First-principles data

| Crystal | Symmetry | Case | experiment | Functional | Volume [Å³ per atom] |
|---|---|---|---|---|---|
| CrNaSe2 | #164 | - | CrNaSe2 (R-3m): volume = 20.50 Å³/atom (300 K, diffraction) | LDA | 19.4 |
| cadmium tin arsenide (CdSnAs2) | #40 | +1.5% (001) biaxial strain | - | PET-MAD-S 1.6 (machine-learned potential) | 28.8 |
| ordered Sr0.5Ca0.5F2 | #123 | -3% (001) biaxial strain | - | HSE06 | 14.4 |
| Nb2C | P-3m1 | - | - | r²SCAN | 14.1 |
| MgScRhPt | P4/nmm | - | - | SG4 | 15.8 |
| HfTaV2O6 | R3 | at 15 GPa | - | r²SCAN | 10.6 |
| Bi4SeSTe4 | Pm | - | - | r2SCAN+D3(BJ) | 32.5 |
| Rh3Ta2Y2 | #166 | - | - | r²SCAN | 21.0 |